First-principles data

Calculations on Cd$_5$Hg$_3$Se$_6$Te$_2$ (R3m) (+1.5% uniaxial strain along [1-100]) with HISS yield a mean atomic volume of 30 Å³/atom.

With rVV10, we obtain for HgSnSeTe (Amm2) a minimum optical phonon frequency ω$_{min}$ at the Γ point (imaginary modes negative) of 25.27 cm^-1.

In experiments on unstrained MgCu2O3 (Pmmn), the band gap is 1.0 eV. Calculations on MgCu$_2$O$_3$ (Pmmn) (+2.25% shear strain between [001] and [010]) with MGGAC yield a theoretical band gap of 0.0 eV.

With HSE06+D3, we obtain for Li$_2$TiBr$_6$ (P$\bar{3}$1m) a unit-cell edge length a of 6.546 Å, a length of lattice vector c of 6.340 Å, a crystal density of 3.819 g/cm3 and an avg. NN distance r$_{NN}$ of 2.546 Å.

Calculations on Fe4CoMn4 (I4/mmm) with r2SCAN yield an average DOS within approximately ±0.2 eV of the Fermi level of 1.679 states/eV per atom.

Calculations on CdSc$_2$SnO$_6$ (R3) with r2SCAN yield a median photon energy hν for optical transitions of 8.306 eV.

With DD-PBE0, we obtain for Sr2ZrSnO6 (P4/mmm) a theoretical band gap of 4.9 eV.

With MEAM (force field), we obtain for cubic niobium monocarbide (+1.6% biaxial strain in the (110) plane, other dimensions held) an elastic strain energy of 14.39 meV/atom and a mean biaxial stress (tension positive) of 11.71 GPa.

With Stillinger-Weber (force field), we obtain for Cd$_2$Hg$_3$S$_5$ (R3m) (-2.4% uniaxial strain along [1-100]) a mean atomic volume of 25 Å³/atom.

Calculations on Ti$_6$SiC$_2$ (P$\bar{6}$) with PET-MAD-S 1.6 (machine-learned potential) yield a heat of formation of -0.6 eV atom⁻¹.

With optB88-vdW+SOC, we obtain for α-ThSi2-type lanthanum disilicide (I4$_1$/amd) an average DOS within approximately ±0.2 eV of the Fermi level of 0.521 states/eV per atom.

Calculations on Li$_3$CuCl$_6$ (R3) with PBEsol+U+D3(BJ) yield a magnetization M of 0.2 Bohr magnetons per atom.